| compound | space group | functional | result | experimental value |
|---|---|---|---|---|
| Sc(C2H3O3N2)(OH)F | P2_1 | HSE06 hybrid DFT | calculated minimum direct band gap 6.09 eV; mass density 2.16 g cm⁻³; signed distance to the hull of all other phases (positive above) 50 meV atom⁻¹ | - |
| SnAs2 | Pnma | HSE06 hybrid DFT | calculated minimum direct band gap 0.58 eV | - |
| Al4As2S3 | Cc | HSE06 hybrid DFT | calculated minimum direct band gap 2.83 eV | - |
| Si3P4 | C2/m | HSE06 hybrid DFT | calculated minimum direct band gap 1.43 eV | - |
| BeAl2GeN4 | Pmn21 | HSE06 hybrid DFT | calculated minimum direct band gap 5.23 eV | - |
| Cu2HgSiS4 | I-4 | HSE06 hybrid DFT | calculated minimum direct band gap 2.01 eV; mass density 5.11 g cm⁻³; signed distance to the hull of all other phases (positive above) 18 meV atom⁻¹ | Cu2HgSiS4 (orthorhombic, Pmn21): density = 5.2271 g/cm³ (X-ray density) |
| TlLaS2 | R-3m | r²SCANh | calculated minimum direct band gap 3.43 eV; mass density 5.75 g cm⁻³; signed distance to the hull of all other phases (positive above) -2 meV atom⁻¹ | - |
| mercury sulfide | Pnma | HSE06 hybrid DFT | calculated minimum direct band gap 1.05 eV | HgS (P3121): band gap = 2.0 eV (red form) |
| NaBaTiTaO6 | R3m | r2SCAN meta-GGA | calculated minimum direct band gap 2.61 eV | - |
| Pt2Ga2O7 | C2/m | HSE06 hybrid DFT | calculated minimum direct band gap 2.87 eV | - |
| Si13As9 | P2/m | HSE06 hybrid DFT | calculated minimum direct band gap 1.06 eV | - |
| ZnBe4Te5 | R3m | HSE06 hybrid DFT | calculated minimum direct band gap 3.33 eV | - |
| CaCoTi2O6 | R3 | r²SCAN+U | calculated minimum direct band gap 3.07 eV | - |
| NaAlSi6O(CN2)4N6 | P2_1 | PBE0 | calculated minimum direct band gap 6.56 eV | - |
| Zr10Ir9AuGe2Sb8 | Cm | r²SCAN+rVV10 | calculated minimum direct band gap 1.68 eV | - |
| bixbyite indium oxide | Ia-3 | HSE06 hybrid DFT | calculated minimum direct band gap 2.60 eV; calculated band gap with SOC 2.59 eV | band gap = 2.7 eV, band gap = 2.9 eV (cubic bixbyite, indirect) |
| CuSiB6 | Cmce | HSE06 hybrid DFT | calculated minimum direct band gap 1.97 eV | - |
| Mg2AlTaO6 | R3 | HSE06 hybrid DFT | calculated minimum direct band gap 6.30 eV; calculated band gap with SOC 6.21 eV; mass density 5.74 g cm⁻³; signed distance to the hull of all other phases (positive above) 36 meV atom⁻¹ | - |
| palladium(II) bromide | Pnnm | HSE06 hybrid DFT | calculated minimum direct band gap 2.32 eV | - |
| digallium pentatelluride | I4/m | HSE06 hybrid DFT | calculated minimum direct band gap 1.56 eV | Ga2Te5 (I4/m): smallest direct gap = 1.36 eV (film, optical absorption corrected for scattering) |
| MgBeC | P4/nmm | HSE06 hybrid DFT | calculated minimum direct band gap 2.62 eV | - |
| Bi4Se5S | C2/m | HSE06 hybrid DFT | calculated minimum direct band gap 0.76 eV | - |
| Be2Si5N8 | P2_1/m | HSE06 hybrid DFT | calculated minimum direct band gap 5.97 eV | - |
| Ti2GeO6 | Pbcn | HSE06 hybrid DFT | calculated minimum direct band gap 4.21 eV | - |